Simulation summary

Within LAK, α-Fe is found to have a net magnetization of 2.8 μB/atom. As measured, it has a saturation moment per atom of 2.22 μB (magnetization).
NiCo2Fe3 (P4/mmm, #123) (-3% biaxial strain in the (001) plane) was studied in PBE, where its net magnetization equals 2.1 μB/atom.
Within PBE, FeCoPdRu (Pmmm) (on the lattice of FeCoPdNi) is found to have a net magnetization of 0.9 μB/atom.
Within HSE03, V2NbHfO8 (P2, #3) is found to have a net magnetization of 0.2 μB/atom.